DFT results

HSE12s run on Sn5O6 [P21/c] finished: calculated largest gap near EF = 2.070 eV, calculated ε(lowest unoccupied) − ε(highest occupied) = 2.070 eV
hybrid DFT (HSE06) run on β-TeO3, Ti-on-Te substitution, 1-in-8 replacement finished: calculated largest gap near EF = 2.227 eV, calculated ε(lowest unoccupied) − ε(highest occupied) = 0.447 eV, net μ_spin per cell = 2 Bohr magnetons, maximum spin magnetic moment on a single atom = 0.267 Bohr magnetons; vs expt.: undoped TeO3 (VF3-type rhombohedral (phase I, beta-TeO3), R-3c): band gap = 3.25 eV (powder)
r2SCAN+rVV10 run on Sn3Ge2S5Se5 [P1], Te-on-S substitution (site 2 of 5), 1-in-10 replacement finished: calculated largest gap near EF = 0.305 eV, calculated ε(lowest unoccupied) − ε(highest occupied) = 0.305 eV
optB88-vdW run on Cu2SrO2 [I41/amd], Cd-on-Cu substitution, with 12.5% cadmium (remark: doubtful: the cells may differ in a second way, such as a distortion that only some of them made, so their differences needn't come from the stated change) finished: calculated largest gap near EF = 0.954 eV; vs expt.: Cu2SrO2 (I41/amd): optical gap = 3.34 eV (at an unstated temperature, by spectroscopic ellipsometry, on a polycrystal)
TPSSh run on open-framework Si (Si24) [Cmcm], Te substituting for Si (site 2 of 3), 1 in 36 (remark: doubtful) finished: calculated largest gap near EF = 0.513 eV, calculated ε(lowest unoccupied) − ε(highest occupied) = 0.000 eV, net μ_spin per cell = 0.000 Bohr magnetons; vs expt.: undoped Si (orthorhombic o-Si24 (CAS zeolite type), Cmcm): band gap = 1.3 eV (quasidirect, approximate)
DFT (r2SCAN) run on Zn8S3Se2Te3 [Pm], As-on-S substitution (site 2 of 3), 1-in-6 replacement finished: calculated largest gap near EF = 1.322 eV, calculated ε(lowest unoccupied) − ε(highest occupied) = 0.000 eV
DFT (r2SCAN) run on ScIn2Al2N5 [Imm2] finished: calculated largest gap near EF = 2.008 eV, calculated ε(lowest unoccupied) − ε(highest occupied) = 2.008 eV
hybrid DFT (HSE06) run on ZnMgSiO4 [C2/m], In-on-Si substitution, 1-in-4 replacement finished: calculated largest gap near EF = 3.207 eV, calculated ε(lowest unoccupied) − ε(highest occupied) = 0.588 eV, net μ_spin per cell = 1 Bohr magnetons, maximum spin magnetic moment on a single atom = 0.355 Bohr magnetons
hybrid DFT (HSE06) run on In3Ga3Al2As8 [Cm] finished: calculated largest gap near EF = 0.771 eV, calculated ε(lowest unoccupied) − ε(highest occupied) = 0.771 eV
TPSSh run on Ta3O7F [Cmmm], S substituting for O (site 3 of 3), 7.14% S finished: calculated largest gap near EF = 2.411 eV, calculated ε(lowest unoccupied) − ε(highest occupied) = 2.411 eV
RS-DDH run on CuYSrSeTe2 [Cmcm] finished: calculated largest gap near EF = 1.473 eV, calculated ε(lowest unoccupied) − ε(highest occupied) = 1.473 eV
GAM run on In2GeSiO7 [Cm], Pb-on-In substitution, 1-in-6 replacement finished: calculated largest gap near EF = 1.746 eV, calculated ε(lowest unoccupied) − ε(highest occupied) = 0.000 eV
N12-SX run on V3SrO7 [Pmmn], Ta-on-vanadium substitution (9-fold site), 1-in-12 replacement finished: calculated largest gap near EF = 2.670 eV, calculated ε(lowest unoccupied) − ε(highest occupied) = 0.874 eV, net μ_spin per cell = 12 Bohr magnetons, maximum spin magnetic moment on a single atom = 1.058 Bohr magnetons
hybrid DFT (HSE06) run on CdTlN3O6 [R3], Se substituting for O (site 1 of 2), 4.17% Se finished: calculated largest gap near EF = 2.823 eV, calculated ε(lowest unoccupied) − ε(highest occupied) = 2.823 eV
r2SCAN+D3(BJ) run on Al3Ga4As7 [P1], neutral As-on-Ga antisite defect (site 2 of 2), 42-atom supercell finished: calculated largest gap near EF = 0.819 eV, calculated ε(lowest unoccupied) − ε(highest occupied) = 0.819 eV
DFT (r2SCAN) run on Hf2BiNaO6 [Imm2], neutral vacant O site (site 1 of 3), 30-atom supercell finished: calculated largest gap near EF = 1.572 eV, calculated ε(lowest unoccupied) − ε(highest occupied) = 0.000 eV
hybrid DFT (HSE06) run on Co2Na5S4Br [Imm2], Te-on-S substitution, 1-in-12 replacement finished: calculated largest gap near EF = 3.275 eV, calculated ε(lowest unoccupied) − ε(highest occupied) = 3.275 eV, net μ_spin per cell = 0.000 Bohr magnetons, maximum spin magnetic moment on a single atom = 2.546 Bohr magnetons
vdW-DF-cx run on YSeF [P-6m2] finished: calculated largest gap near EF = 1.478 eV, calculated ε(lowest unoccupied) − ε(highest occupied) = 1.478 eV
DFT (PBEsol) run on ZnCsAs [C2/m], Sn-on-As substitution, 1-in-12 replacement finished: calculated largest gap near EF = 0.596 eV, calculated ε(lowest unoccupied) − ε(highest occupied) = 0.000 eV
hybrid DFT (HSE06) run on HfZrS2Te2, neutral Hf vacancy in a sheet, 36-atom cell finished: calculated largest gap near EF = 0.734 eV
hybrid DFT (HSE06) run on CsClF2 [R-3m], neutral vacant F site, 32-atom supercell finished: calculated largest gap near EF = 3.356 eV, calculated ε(lowest unoccupied) − ε(highest occupied) = 3.356 eV, net μ_spin per cell = 1 Bohr magnetons, maximum spin magnetic moment on a single atom = 0.473 Bohr magnetons
optB88-vdW run on ZnN6 [C2], Cl-on-Zn substitution, with 12.5% chlorine finished: calculated largest gap near EF = 2.278 eV, calculated ε(lowest unoccupied) − ε(highest occupied) = 0.136 eV
hybrid DFT (HSE06) run on MnNa2SiO4 [Pc] finished: calculated largest gap near EF = 3.555 eV, calculated ε(lowest unoccupied) − ε(highest occupied) = 3.555 eV, maximum spin magnetic moment on a single atom = 4.517 Bohr magnetons
DD-RSH-CAM run on Al5Ga2InN8 [C222], neutral Al-on-Ga antisite defect, 32-atom supercell finished: calculated largest gap near EF = 4.361 eV, calculated ε(lowest unoccupied) − ε(highest occupied) = 4.361 eV